Compound  Space group  Functional  V/N [A^3/atom]  experimental value
SrAc2H4S2  I4/mmm  DFT (r2SCAN)  19.2  -
Mo2RhIr  Pmm2  DFT (r2SCAN)  14.6  -
CsLaTiS4  P2_12_12_1  r2SCAN+rVV10  29.7  -
orthorhombic copper germanate  -  DFT (r2SCAN)  12.2  volume 11.95 Å³/atom (diffraction)
InGa4  Fmmm  DFT (r2SCAN)  19.7  -
Cu3Zn  Pmmn  DFT (r2SCAN)  11.9  -
Rb2VOF4  Pna2_1  r2SCAN+U  16.4  -
Y3MgPd12  P4/mmm  DFT (r2SCAN)  16.7  -
FePt2Be  P4/mmm  DFT (r2SCAN)  12.6  -
Zr4AuC2Bi  P-6m2  DFT (r2SCAN)  17.9  -
Y5Sn3C  P6_3/mcm  DFT (r2SCAN)  25.4  -
beta-NaSn  -  DFT (r2SCAN)  29.7  volume 29.85 Å³/atom (295 K, diffraction)
V2Ir3Zn  P4/mmm  DFT (r2SCAN)  13.8  -
Y2MnIr2  Immm  DFT (r2SCAN)  20.3  -
Cs2CrAs2  Ibam  r2SCAN+rVV10  35.3  -
RbGeH2  C2  r2SCAN+rVV10  23.8  -
Cu4Al3  R-3  DFT (r2SCAN)  12.6  -
C9H10ClN3O5Ru  P-1  r2SCAN+rVV10  10.7  -
CH7F5N4Zr  Pnma  r2SCAN+rVV10  9.8  volume 10.17 Å³/atom (200 K, diffraction)
Ag6NiCl12  R-3  r2SCAN+U+rVV10  22.2  -
Y5In2O2  Imma  DFT (r2SCAN)  23.7  -
CsTl4Cl5  Immm  r2SCAN+rVV10  33.9  -
ScHf3  Pmmn  DFT (r2SCAN)  22.6  -
C7H7Cl2CuNO  P-1  r2SCAN+rVV10  10.9  volume 11.59 Å³/atom (297 K, diffraction)